crystal, symmetry, case, theory, result, measured
In2PAs, R3m, "Cd substituting for In (next to 1 As and 3 P), 1 in 14", PBE+D3(BJ), calculated HOMO-LUMO energy gap ΔEHL 0.000 eV, -
Si₇CGe₆, P1, "neutral Ge vacancy defect (Vac_Ge) (site 2 of 6), supercell size: 28 atoms", DFT (PBEsol), DOS near EF (about ±0.4 eV) 0.195 states/eV per atom, -
Fe2CoPd, Pmma, -, optB88-vdW, DOS near EF (about ±0.4 eV) 0.773 states/eV per atom; spin polarization P close to the Fermi level -59.42 %; largest on-site spin moment 2.888 μ_B, -
brookite TiO₂, -, -, DFT (PBEsol), lattice constant a 5.120 angstrom; lattice constant b 9.173 angstrom; unit cell dimension c 5.444 angstrom; mass density 4.150 g/cc; mean nearest-neighbour (NN) spacing 1.876 angstrom; separation of the closest pair of atoms 1.858 angstrom, "a = 5.145, b = 9.184, c = 5.447 Å (diffraction, on the paper's own axes), density = 4.17 g/cm³ (brookite, given as relative density)"